When Ga2MgAg2Y2 (P1, #1) (Cm site ordering) is calculated with r²SCAN+D3(BJ)-ATM (remark: doubtful: it includes the strain energy of another functional's geometry), the ΔE relative to the C2/m configuration is 36.12 meV per atom.
When K2NaLaF6 (I4/m) (+1.5% biaxial strain in the (001) plane, other dimensions held) is calculated with PBEsol, the theoretical minimum direct energy gap is 6.244 eV.
We ran MS-B86bl on DyCu2Si2 (I4/mmm) (-1% uniaxial strain along [001]) (remark: doubtful: the cells may be in different spin or electronic states, so their differences needn't come from the stated change) and found that its D(E) averaged from about 0.2 eV below to about 0.2 eV above E_F is 1.325 states/eV per atom, its spin polarization ratio near the Fermi energy is -80.55 % and its largest on-site spin moment is 4.552 Bohr magnetons. In experiments on unstrained DyCu2Si2 (I4/mmm), the ordered moment is 8.2 μB (for Dy, neutron powder diffraction).
When As4GeS8 (F-43m, #216) (under 4.5 GPa) is calculated with rSCAN, the theoretical energy band gap is 1.04 eV.
We ran r2SCAN on Zn2HgCdTe4 (Pm, #6) (biaxial ε_∥ = -2.4%, (001) plane) and found that its V/N is 31.1 Å^3/atom.
When Fe2TaAl5Ti (Cm, #8) is calculated with AM05, the D(E) averaged from about 0.2 eV below to about 0.2 eV above E_F is 0.739 states/eV per atom, the spin polarization ratio near the Fermi energy is 8.51 % and the largest on-site spin moment is 1.296 Bohr magnetons.
When Pb6H18F2N2Pd (C2/m, #12) is calculated with rVV10, the formation energy is 0.18 eV atom⁻¹.
We ran AM05 on SnAg3Pt4 (I4/mmm, #139) (+2.4% (110) biaxial strain, out-of-plane dimension fixed) (remark: doubtful: the k-mesh, or the interpolation on it, may be too coarse) and found that its D(E) averaged from about 0.2 eV below to about 0.2 eV above E_F is 0.376 states/eV per atom.